DFT results

TiTaN2 (Pmmn); GGA-PBEsol (remark: without LO-TO splitting); highest optical phonon frequency at Γ: 690 cm⁻¹
RbZnAuS₂ (Cmme); HSE (remark: without LO-TO splitting); highest optical phonon frequency at Γ: 336 cm⁻¹
TaRhPtCu (F-43m); r2SCAN+rVV10; E_f: -0.5 eV/atom
Ti₂Cu₃Ga (P4/mmm); DFT-LDA (remark: doubtful); average volume per atom: 13 A^3/atom
Ga3PAs2 (I4/mmm); TM; N(E) within ~0.2 eV of E_F: 0.498 states/eV per atom
boron phosphide (R3̄m); PET-OMat-S (machine-learned potential); average volume per atom: 12 A^3/atom; vs experiment: BP (F-43m): volume = 11.77 Å³/atom (diffraction)
Al₇P₄Sb₂As (P1); GGA-PBEsol; average volume per atom: 23 A^3/atom
Ag4Cl3Br (I-42m), -0.75% uniaxial strain along [001]; r²SCAN (remark: without LO-TO splitting); highest optical phonon frequency at Γ: 194 cm⁻¹
Al₂SSe₂ (Cm); TM; E_f: -0.9 eV/atom
Li₃ClI₂ (Imm2), +1.5% biaxial strain in the (001) plane, other dimensions held; mTASK; calculated energy gap: 7.8 eV
Hf₂Ir (I4/mcm); r²SCAN; cell length a: 6.438 Å; cell length c: 5.741 Å; density: 15.33 g cm⁻³; mean nearest-neighbor separation: 2.776 Å
CaAuAs (P6₃mc); HSE; calculated energy gap: 0.0 eV
BeGeN2 (I-42d); HSE; calculated minimum vertical band gap: 4.527 eV; vs experiment: BeGeN2 (Pmc21): band gap = 4.9 eV (powder, diffuse reflectance)
Au₃In (Pmmn), -3% uniaxial strain along [001]; HSE; calculated energy gap: 0.0 eV
In₃Al₂P₄Sb (R3m), on the lattice of In3Ga2P4Sb; PET-OMat-S (machine-learned potential); lowest Γ-point phonon frequency excluding acoustic modes (imaginary reported as negative): 30.17 cm⁻¹
LiBa₂NTe (P4/mmm); GGA-PBEsol; K_0: 44 GPa